Computed values

crystal & space group & case & theory & result & observed \\
\hline
Ti3MoCo2 & Fmm2 & +2% [100] uniaxial strain & EAM (force field) & energy relative to the unstrained structure 2.491 meV/atom; applied uniaxial stress (σ > 0 for tension) 2.559 GPa & - \\
PdRu & P4/mmm & lattice fixed to that of NiRu & DFT-PBEsol & elastic stiffness c13 464.7 GPa; elastic stiffness c33 732.0 GPa; elastic stiffness c44 319.7 GPa; Voigt-Reuss-Hill Poisson ratio ν_VRH 0.322; polycrystalline longitudinal sound velocity 7.675 km s⁻¹; speed of sound (shear waves, polycrystal) 3.932 km s⁻¹ & - \\
Li2O & Fm-3m & - & PET-MAD-S 1.6 (machine-learned potential) & V/N 8.0 Å3/atom & volume 8.19 Å³/atom (diffraction) \\
CsSb & P63/mmc & - & rev-vdW-DF2 & DOS near EF (about ±0.2 eV) 4.573 states/eV per atom; average Fermi velocity 0.846 10⁵ m/s & - \\
ordered Ta0.5Nb0.5Co3 & P4/mmm & - & DFT-PBE & DOS near EF (about ±0.2 eV) 0.875 states/eV per atom & - \\
Ti2MoAl5 & Pmm2 & - & DFT-PBE & DOS near EF (about ±0.2 eV) 0.584 states/eV per atom & - \\
Zr2S3Te & Pmn21 & - & SCAN & calculated band-gap energy 0.00 eV & - \\
Ta3Al5 & Pmmm & (001) in-plane biaxial strain of +2% & DFT-PBEsol & DOS near EF (about ±0.2 eV) 0.559 states/eV per atom & - \\
TiMnSi2 & P21 & +1% [001] uniaxial strain & PET-OMat-S (machine-learned potential) & V/N 13.4 Å3/atom & - \\
MoV3O8 & C2/m & +1.5% (001) biaxial strain, out-of-plane dimension fixed & DFT-r2SCAN & calculated band-gap energy 0.00 eV & - \\
spinel MnFe2O4 & Fd-3m & - & PBE+U & net magnetic moment μ 0.71 Bohr magnetons per atom & saturation moment per atom 0.714 μB (extrapolated to 0 K) \\
copper gallium oxide & Cmc21 & +1.6% [001] uniaxial strain & rev-vdW-DF2 & energy relative to the unstrained structure 0.659 meV/atom; applied uniaxial stress (σ > 0 for tension) 1.037 GPa & - \\